Ag2 S2 Se2 Sn1 Sr1 in C2
functional: HSE06
volume: 26.0 Å³ per atom

RhSb2 in P21/c
functional: PET-OMat-S+D3(BJ) (machine-learned potential)
volume: 21.7 Å³ per atom
measured: volume 21.58 Å³/atom (diffraction)

Co1 Hf3 in Cmcm
functional: r2SCAN+rVV10
volume: 18.9 Å³ per atom

Ca1 Se4 Sr1 in P4/nbm
functional: PBEsol
volume: 25.2 Å³ per atom

Ba2 Bi1 Hg1 Sb1 in Cmc2₁
functional: PBEsol
volume: 37.2 Å³ per atom

Ni5 Ta1 in Cmmm
functional: PET-OMat-S (machine-learned potential)
volume: 11.8 Å³ per atom

Al1 Ga1 N2 in Cm
functional: PBEsol
remark: doubtful: it relaxed to a cell whose proportions differ from the given one's by over 8%
volume: 10.9 Å³ per atom

Cu4 Ge1 Mg2 Se8 Si1 in Amm2
functional: PET-OMAD-S+D3(BJ) (machine-learned potential)
volume: 21.1 Å³ per atom

Co1 Ni2 Si4 Ti2 in P3m1
functional: r2SCAN
volume: 13.7 Å³ per atom

Co3 Fe2 Ga1 in P2/m
functional: PBEsol
volume: 11.2 Å³ per atom

Au2 Mg4 Ni1 in R3̄m
functional: r2SCAN
volume: 18.0 Å³ per atom

As2 Ge1 Te4 in C2/m
functional: BEEF-vdW
volume: 29.6 Å³ per atom

Cd2 O1 Rb2 Se2 in C2/m
functional: r2SCAN
volume: 27.2 Å³ per atom

Mg4 Mo1 N8 W3 in Imm2
functional: PBEsol
volume: 9.6 Å³ per atom

Co2PtNi2Al5 in P4/mmm
functional: MACE-MPA-0 (machine-learned potential)
volume: 12.3 Å³ per atom

Ga3 Pd2 Rh1 Y3 in P6̄2m
functional: optPBE-vdW
volume: 19.8 Å³ per atom

N2 Ti5 V3 in I4/mmm
functional: r2SCAN
volume: 13.5 Å³ per atom

Hf1 O4 Zr1 in I4₁/a
functional: HSE06
volume: 11.0 Å³ per atom

Ge2 Sb2 Se5 in Cm
functional: PET-MAD-S 1.6 (machine-learned potential)
volume: 27.0 Å³ per atom

BaSe3 in Cmcm
functional: PBEsol
volume: 32.1 Å³ per atom
measured: BaSe3 (P-421m): volume 28.15 Å³/atom (diffraction)

Co1 Ir4 Ru4 in I4/mmm
functional: PBEsol
volume: 13.3 Å³ per atom

Ta1 W1 in R3
functional: r2SCAN
volume: 17.3 Å³ per atom

As1 O6 Pt1 Tl1 in P312
functional: HSE06
volume: 11.6 Å³ per atom

Al1 Co6 Mg3 Si2 in Immm
functional: LDA
volume: 11.2 Å³ per atom